Calculated properties

Within r2SCAN+rVV10, Mn5FeSn2 (Amm2) (remark: doubtful: it includes the strain energy of another functional's geometry) is found to have a heat of formation of -0.05 eV atom⁻¹.
W6Mo (Fmmm) (-1% biaxial strain in the (010) plane) was studied in PBEsol, where its atomic volume equals 15.5 Å3/atom.
Within r2SCAN, AlMg10Tl (#5) is found to have an atomic volume of 21.9 Å3/atom.
Within PBE+D4, AlB3N4 (#44) (at 4 GPa) is found to have a conduction-band effective mass of 0.49 mₑ.
Within MACE-MPA-0 (machine-learned potential), AsGa2In3N4 (#160) is found to have a heat of formation of -0.03 eV atom⁻¹.
Within SevenNet-0+D3(BJ) (machine-learned potential), a sheet of CdCl2 (+1% uniaxial strain in its plane, at right angles to a shortest lattice vector) (remark: without LO-TO splitting) is found to have a maximum zone-center phonon frequency (no LO-TO splitting) of 201 cm-1.
Within PET-OMAD-S (machine-learned potential), Co3O6Pd2Pt (#12) (+1.5% biaxial strain in (010), no Poisson relaxation) is found to have a total energy per atom referenced to zero strain of 8.496 meV/atom and an average in-plane stress (tensile positive) of 8.651 GPa.
Within r2SCAN, CuLaSTe (#14) ((010)-plane biaxial strain: +1.5%) is found to have a lattice parameter a of 6.608 angstrom, a lattice constant b of 7.712 angstrom, a c of 7.624 angstrom, a mass density of 6.211 g/cm^3, an average nearest-neighbour interatomic distance of 2.544 angstrom and a minimum first-shell distance around La of 2.891 angstrom. Experimentally, CuLaSTe (P21/c) has a = 6.495, b = 7.769, c = 7.466 Å (153 K, X-ray diffraction, on the paper's own axes).
Within LDA, half-Heusler AuBiCa is found to have a density of states within about 0.2 eV of the Fermi energy of 0.126 states/eV per atom.
FeCoB2 (I-4m2) was studied in PET-OMat-S (machine-learned potential), where its elastic constant C44 equals 167.5 GPa.
Ag3SBr (R3) (on the lattice of Ag3SI) was studied in vdW-DF-cx, where its conduction-band effective mass equals 0.19 mₑ.
CoGa2Ru (#225) was studied in PET-OMAD-S (machine-learned potential), where its atomic volume equals 12.4 Å3/atom.
ordered W0.5Mo0.5Se0.25Te1.75 (#156) ((0001)-plane biaxial strain: +2%) was studied in rev-vdW-DF2, where its atomic volume equals 25.7 Å3/atom.
Within PBE, AlN6Sc2Y3 (#156) ((0001)-plane biaxial strain: -1%) is found to have a strain perpendicular to the (0001) plane of 0.452 %.
Co2MgO4 (#227) (initial structure: Fd-3m) was studied in MACE-MPA-0 (machine-learned potential), where its G_Hill equals 62.00 GPa, its E_Hill equals 163.4 GPa, its energy difference ΔE with respect to the Pmmn phase equals -34.79 meV/atom, its Poisson's ratio νH in the Hill approximation equals 0.318, its polycrystalline longitudinal elastic wave velocity vl equals 6.893 km/s and its vt (polycrystal) equals 3.560 km/s.
Within PBEsol, perovskite HgO3Ti (#167) (-2% [1-100] uniaxial strain) is found to have a lattice parameter a of 5.305 angstrom, a c of 13.73 angstrom, a mass density of 8.712 g/cm^3, an average nearest-neighbour interatomic distance of 2.016 angstrom, a minimum first-shell distance around O of 1.960 angstrom and a longest O–neighbour distance in the first coordination sphere of 1.982 angstrom. When unstrained HgO3Ti (R-3c) is measured, a = 5.378, c = 13.604 Å (X-ray diffraction).
AgCu2TaTi (#107) was studied in PBEsol, where its atomic volume equals 14.6 Å3/atom.
ordered AlAs0.5P0.5 (#156) ((10-10)-plane biaxial strain: +3%) was studied in PBE, where its c equals 6.707 angstrom, its mass density equals 2.874 g/cm^3, its average nearest-neighbour interatomic distance equals 2.435 angstrom, its minimum first-shell distance around As equals 2.463 angstrom, its longest As–neighbour distance in the first coordination sphere equals 2.544 angstrom and its strain perpendicular to the (10-10) plane equals -1.741 %.
HgZnS2 (P3m1) was studied in rev-vdW-DF2, where its atomic volume equals 23.1 Å3/atom.
Within PET-OMat-S (machine-learned potential), thortveitite-type Mn2O7V2 ((100)-plane biaxial strain: +3%) is found to have a total energy per atom referenced to zero strain of 8.014 meV/atom and an average in-plane stress (tensile positive) of 3.345 GPa.
Within PBEsol, HfMoCN (P3m1) is found to have an atomic volume of 10.7 Å3/atom.
Ge2InSbTe5 (P-3m1) (P-3m1 order with 33% unlike pairs) was studied in PBEsol (remark: doubtful: it includes the strain energy of another functional's geometry), where its energy difference ΔE with respect to the P3m1 ordered configuration equals 1.647 meV/atom.
Within Stillinger-Weber (force field), ordered ZnSe0.5Te0.5 (#160) is found to have a G_Hill of 32.72 GPa, an E_Hill of 86.14 GPa, an elastic constant C11 of 133.8 GPa, an elastic constant C12 of 61.88 GPa, an elastic constant C13 of 49.17 GPa and an elastic constant C33 of 118.8 GPa.
μ-Co6Nb7 ((0001)-plane biaxial strain: -1.5%) was studied in PBE, where its lattice parameter a equals 4.898 angstrom, its c equals 26.41 angstrom, its mass density equals 9.116 g/cm^3, its average nearest-neighbour interatomic distance equals 2.540 angstrom, its minimum first-shell distance around Co equals 2.393 angstrom and its longest Co–neighbour distance in the first coordination sphere equals 2.980 angstrom.
Within MS2, AuGaLi2 (#216) is found to have an atomic volume of 14.6 Å3/atom. In experiments on AuGaLi2 (F-43m), the volume is 14.81 Å³/atom (diffraction).
Within GFN1-xTB (tight binding), CoNi3Si8 (#65) (uniaxially strained by +4.5% along [010], zero transverse strain) is found to have a total energy per atom referenced to zero strain of 9.123 meV/atom and a σ (uniaxial, tension positive) of 3.836 GPa.
BaMg2Bi2 (P-3m1) (+3% biaxial strain in the (0001) plane) was studied in PET-OMAD-S+D3(BJ) (machine-learned potential), where its lowest optical-branch frequency at the BZ center (negative for an imaginary mode) equals 52.20 cm-1.
Within LDA, BN (Fmm2) (remark: without LO-TO splitting) is found to have a maximum zone-center phonon frequency (no LO-TO splitting) of 1419 cm-1. Experiment gives BN (hexagonal, AA' stacking, P63/mmc) a highest zone-centre phonon of 1366 cm⁻¹ (Raman spectroscopy).
Within PBEsol, AsMn (#194) (initial structure: P63/mmc) is found to have a magnetic moment of 1.21 μ_B/atom. In the lab, it shows a saturation moment per atom of 1.7 μB (hexagonal NiAs-type, single crystal, 0 K, magnetization).
IrPdSi2 (Pmn21) was studied in SevenNet-0 (machine-learned potential) (remark: doubtful: it relaxed to a cell whose proportions differ from the given one's by over 8%), where its bulk modulus K equals 143 GPa.
Within PBE, In9Lu2Sc (#164) ((11-20)-plane biaxial strain: -2.4%) is found to have a strain perpendicular to the (11-20) plane of 2.514 %.
A 2D slab of HfSeTe (in-plane strain: +1.2%, biaxial) was studied in PBEsol, where its theoretical bandgap energy equals 0.00 eV.